[r2SCAN+rVV10] NaSrPbLaTi₄O₁₂ [P4̄2m, tetragonal]: hole conductivity effective mass (directional harmonic mean) = 0.933 mₑ, highest Γ-point phonon frequency of the simulation cell = 837.1 cm⁻¹
[LDA] Hf₃TiO₈ [I4̄2m, tetragonal], neutral O vacancy (V(O)) (4-fold site), 24 atoms per supercell: maximum host-atom displacement Δr_max = 0.221 Å
[r2SCAN] InAlSb₂ [P3m1, trigonal]: atomic volume = 32 Å³ per atom
[PBE+D3(BJ)] HfSnS₂Se₂ [P2/m, monoclinic], isolated sheet, 1-layer slab: E_form = -0.8 eV atom⁻¹
[PBEsol] TiCo [Pm-3m] (remark: not the ground state): lattice parameter a = 2.935 Å, mass per unit volume = 7.012 g/cc, mean nearest-neighbour (NN) spacing = 2.542 Å, mean interatomic distance between titanium and its 8 nearest neighbouring atoms = 2.542 Å; vs measured: a = 2.992 Å (X-ray diffraction)
[PBEsol] Na₃Cl₂Br [I4/mmm, tetragonal], (110) slab, d_slab = 11.4 Å: valence band maximum below the vacuum level = 6.5 eV
[PBEsol] B₂NP [P3m1, trigonal]: lattice parameter a = 2.876 Å, lattice constant c = 4.853 Å
[PBEsol] rhombohedral BaTiO₃ [R3m, rhombohedral], neutral Ba vacancy (V(Ba)), 35 atoms per supercell (remark: doubtful): total magnetic moment per cell = 1.998 μB
[rev-vdW-DF2] W₃S₄Se₂ [Cm, monoclinic], neutral S vacancy (V(S)) (site 3 of 4), 27 atoms per supercell: average outward displacement of the defect's nearest neighbors = -0.034 Å, maximum host-atom displacement Δr_max = 0.084 Å
[MACE-MPA-0 (machine-learned potential)] Li₂CuO₂ [Immm, orthorhombic], (010) slab, d_slab = 7.4 Å: surface energy σ = 0.7 J m-2
[rev-vdW-DF2] cubic SiAs₂: mean density of states in a window of roughly ±0.4 eV centred on E_F = 0.205 states/eV per atom
[PBEsol] MgZr₃ [Pm3̄m, cubic]: E_form = 0.0 eV atom⁻¹
[PBE] MgZnO2 [P-4m2]: lattice parameter a = 3.284 Å, lattice constant c = 4.550 Å
[PET-OMAD-S (machine-learned potential)] GePb3C3Sn [P3m1]: E_form = 1.2 eV atom⁻¹
[HSE06@PBE] Bi₂Te₃ [R3̄m, rhombohedral], isolated sheet, 1-layer slab: theoretical min. direct gap = 1.812 eV; vs measured: bulk Bi2Te3 (R-3m): smallest direct gap = 0.18 eV
[PBEsol] Co₃NiSi₈ [Cmmm, orthorhombic], neutral Co vacancy (V(Co)) (site 1 of 2), 24 atoms per supercell: mean density of states in a window of roughly ±0.4 eV centred on E_F = 0.270 states/eV per atom
[PBE] TiC [P63/mmc], B substituting for C, 1 in 16 (remark: doubtful): substitution energy = 1.7 eV
[PBEsol] Ta₂V₃Mn [R3̄m, rhombohedral], Ti on the Ta site (Ti(Ta)), doped with 25% titanium: mean density of states in a window of roughly ±0.4 eV centred on E_F = 0.649 states/eV per atom
[PBEsol] LiAuO [Cmme, orthorhombic], neutral Au vacancy (V(Au)), 24 atoms per supercell: average outward displacement of the defect's nearest neighbors = -0.170 Å, maximum host-atom displacement Δr_max = 0.856 Å
[PBEsol] CsRbNa₄B₂O₆ [Pmm2, orthorhombic] (remark: doubtful: it includes the strain energy of another functional's geometry): mixing enthalpy with respect to Pmmn CsNa₂BO₃ and Pmmn RbNa₂BO₃ = 1.252 meV per atom
[PBEsol] Ag₂SnTe₃ [Imm2, orthorhombic], (100) slab, d_slab = 4.6 Å: theoretical band gap = 0.6 eV; vs measured: bulk Ag2SnTe3 (phase not stated): band gap = 0.08 eV (thermal gap, transport)
[rVV10] CdCl2-type CoCl₂ [R3̄m, rhombohedral], isolated sheet, 2 monolayers: valence band maximum below the vacuum level = 6.6 eV
[LDA] Zr2NbC2N [P-3m1], W substituting for Nb, 1 in 4: substitution energy = 1.2 eV
[MACE-MPA-0 (machine-learned potential)] NiCu₂ [C2/m, monoclinic], (110) slab, d_slab = 4.9 Å: surface energy σ = 1.7 J m-2
[PET-MAD-S 1.6+D3(BJ) (machine-learned potential)] cubic ScF₃: atomic volume = 16 Å³ per atom; vs measured: volume = 16.15 Å³/atom (300 K, diffraction)
[PBE] Mg₂Zn [I4/mmm, tetragonal], (101) slab, d_slab = 9.3 Å: WF = 3.7 eV
[r2SCAN+rVV10] ScInYN3 [P-3m1], C substituting for N (next to 6 In), 16.7% C: theoretical occupied-unoccupied gap = 0.000 eV
[PBE] PbSnSSe [R3m, rhombohedral], neutral S vacancy (V(S)), 28-site supercell, all Δμ = 0 relative to the elemental phases (remark: doubtful): defect formation energy = 1.7 eV
[PBEsol] In2GaTe2Se [P3m1], (11-20) surface, 6.3 Å film: mean nearest-neighbour (NN) spacing = 2.769 Å, distance between the top and bottom atomic planes of the slab = 4.837 Å, shortest interatomic distance = 2.554 Å
[PBEsol] InAlP2 [P-4m2], neutral In-on-Al antisite, 32-atom cell: average outward displacement of the defect's nearest neighbors = 0.138 Å, maximum host-atom displacement Δr_max = 0.138 Å
[LDA] WMoSeTe₃ [P3m1, trigonal], neutral Se-on-Te antisite defect (Se(Te)) (site 2 of 3), 24-site supercell, all Δμ = 0 relative to the elemental phases (remark: doubtful: it includes the strain energy of another functional's geometry): defect formation energy = -0.5 eV
[PET-OMat-S (machine-learned potential)] Pd₂Ni₅ [C2/m, monoclinic]: softest optical mode frequency at q = 0 (negative if unstable) = 102.2 cm⁻¹